{"compound": "strontium indium arsenide (SrIn₂As₂)", "space_group": "P6₃/mmc", "method": "r²SCAN+rVV10", "volume [A^3/atom]": 28.1}
{"compound": "zirconium tantalum nitride (ZrTa₂N)", "space_group": "P4/nmm", "system": "(001)-oriented surface", "method": "r²SCAN", "remark": "on (001), with the saddle 0.08 eV below the gas", "kinetic barrier to dissociative adsorption of NH₃ gas with the r2SCAN meta-GGA [eV]": 0.00}
{"compound": "Tl2ThTe3", "space_group": "C2/m", "system": "(001) surface", "method": "r²SCAN+rVV10", "remark": "may be polar", "E_surf [J/m^2]": 0.62}
{"compound": "hafnium nitride (Hf₄N₃)", "space_group": "C2/m", "system": "neutral nitrogen-site vacancy (VN), N-rich growth conditions", "method": "r²SCAN", "defect formation enthalpy ΔHf [eV]": 3.81}
{"compound": "magnesium ruthenium antimonide (MgRu₂Sb)", "space_group": "Fm3̄m", "method": "GGA-PBEsol", "ΔHf [eV/atom]": -0.19}
{"compound": "CdZr(AsO₄)₂", "space_group": "C2/m", "method": "r²SCAN", "total magnetic moment per atom [μ_B/atom]": 0.00}
{"compound": "Pd2B", "space_group": "Pnnm", "system": "(101) surface", "method": "RPBE", "workfunction [eV]": 4.88}
{"compound": "potassium lead chromium oxide (K₂PbCr₂O₈)", "space_group": "R3̄m", "method": "r²SCAN+rVV10", "minimum VB1–VB2 splitting over states near the VBM [eV]": 0.16, "hole effective mass in the lightest direction [m_e]": 4.38, "maximum eigenvalue of the hole effective-mass tensor [m_e]": 6.42, "magnitude of the exchange splitting of the valence band edge [eV]": 0.00, "VB1–VB2 splitting at the VBM [eV]": 0.55}
{"compound": "Sc-Ni-Al compound Sc₃Ni₂Al₄", "space_group": "Cmcm", "system": "face: (0 1 0), rich: Al", "method": "r²SCAN", "(010) surface energy γ for the lowest-energy termination at the aluminum-rich limit [J/m^2]": 1.43, "(010) work function (most stable termination, Al-rich limit) [eV]": 3.49}
{"compound": "ZrTa2C", "space_group": "Cmmm", "system": "(100) surface", "method": "RPBE", "DFT (RPBE) adsorption energy for H* [eV]": -1.10}
{"compound": "Bi₄Sb₃Te", "space_group": "Pm", "system": "(111)-oriented surface", "method": "r²SCAN+rVV10", "E_surf [J/m^2]": 0.41}
{"compound": "scandium iridium phosphide (Sc₅Ir₁₉P₁₂)", "space_group": "P6̄2m", "method": "r²SCAN", "total magnetic moment per atom [μ_B/atom]": 0.00}
{"compound": "Cu₂SBr", "space_group": "I4̄2d", "method": "r²SCAN", "volume [A^3/atom]": 20.0}
{"compound": "CuGeAsSe", "space_group": "R3m", "system": "(0001)-oriented surface", "method": "r²SCAN", "E_surf [J/m^2]": 0.37}
{"compound": "titanium chromium carbide (Ti₂Cr₂C₃)", "space_group": "R3̄m", "method": "r²SCAN", "shear modulus [GPa]": 85, "Young's modulus E [GPa]": 217}
{"compound": "Sc3GeS2", "space_group": "Immm", "method": "r²SCAN", "shear modulus [GPa]": 66, "Young's modulus E [GPa]": 160}
{"compound": "orthorhombic GeS", "system": "indium substitutional on germanium (InGe)", "method": "r²SCAN+rVV10, against HSE06's band edges", "donor level below the CBM [eV]": 1.23, "acceptor level above the VBM [eV]": 0.66, "depth of the deepest CTL from the closest band edge [eV]": 0.66, "defect luminescence band maximum [eV]": 0.81, "classical barrier for nonradiative carrier capture [eV]": 0.75}
{"compound": "Zr-Fe-Ga compound Zr₆FeGa₂", "space_group": "P6̄2m", "system": "(101̄0)-oriented surface", "method": "r²SCAN", "workfunction [eV]": 3.74}
{"compound": "NaCdGeAs₂", "space_group": "P1̄", "method": "r²SCAN", "ΔHf [eV/atom]": -0.31}
{"compound": "barium gallium nitride (Ba₃Ga₂N₄)", "space_group": "Pnna", "system": "(111)-oriented surface", "method": "r²SCAN", "valence band maximum below the vacuum level [eV]": 2.01}
{"compound": "tantalum vanadium carbide (Ta₂V₃C₄)", "space_group": "C2/m", "system": "silicon at an interstitial site (Siᵢ)", "method": "r²SCAN", "E_bind (single Si interstitial) [eV]": -4.21, "V(host + one Si atom) − V(host) [Å3]": 18.9, "change in the cell's net magnetic moment due to a single silicon interstitial [μB]": 0.00}
{"compound": "Ta2Mo2C3", "space_group": "C2/m", "system": "dilute Al solute", "method": "r²SCAN", "E_sol(Al) [eV]": 0.57, "dissolution energy of aluminum at saturation [eV]": 1.36, "ΔV_rel(Al) [Å3]": -3.1}
{"compound": "Ca₈Y₇Bi₈MoSe₃₂", "space_group": "C2/m", "method": "HSEsol", "calculated energy band gap [eV]": 1.47}
{"compound": "LuAl₃SiC₄", "space_group": "P3m1", "method": "HSE", "volume [A^3/atom]": 11.7}
{"compound": "thallium mercury telluride (Tl₂Hg₃Te₄)", "space_group": "C2/c", "lab value": "optical gap 0.9 eV (at an unstated temperature)", "method": "r²SCANh", "calculated minimum direct band gap [eV]": 1.65, "calculated band gap with SOC [eV]": 1.48, "ρ [g cm⁻³]": 8.24, "energy above the lowest-energy combination of other phases [meV per atom]": -7}
{"compound": "Na₂Si₂O₅", "space_group": "Pna2₁", "lab value": "Na2Si2O5 (amorphous): shear modulus 22.9 GPa, Young's modulus 60.3 GPa", "method": "r²SCAN", "shear modulus [GPa]": 33, "Young's modulus E [GPa]": 79}
{"compound": "cobalt nitride (Co₂N)", "space_group": "Pnnm", "system": "dilute Bi impurity", "method": "r²SCAN", "E_sol(Bi) [eV]": 4.37, "dissolution energy of bismuth at saturation [eV]": 4.37, "ΔV_rel(Bi) [Å3]": 18.8}
{"compound": "Ba2BiSbO6", "space_group": "C2/m", "system": "(111) surface", "method": "r²SCAN+rVV10", "E_surf [J/m^2]": 0.89}
{"compound": "Ti-Ni-Al compound Ti₂NiAl₃", "space_group": "P6₃/mmc", "system": "(112̄0)-oriented surface", "method": "r²SCAN", "workfunction [eV]": 4.11}
{"compound": "scandium titanium nitride (Sc₄TiN₅)", "space_group": "I4/m", "method": "r²SCAN", "ρ [g cm⁻³]": 4.54, "energy above the lowest-energy combination of other phases [meV per atom]": 7, "cohesive energy of the solid [eV/atom]": 6.60, "total density of states (TDOS) at EF [per eV per atom]": 0.17}
{"compound": "perovskite LaWN₃", "method": "r²SCAN", "ΔHf [eV/atom]": -1.22}
{"compound": "GeSi₂O₆", "space_group": "C2/c", "method": "HSE", "calculated minimum direct band gap [eV]": 5.90, "calculated band gap with SOC [eV]": 5.75}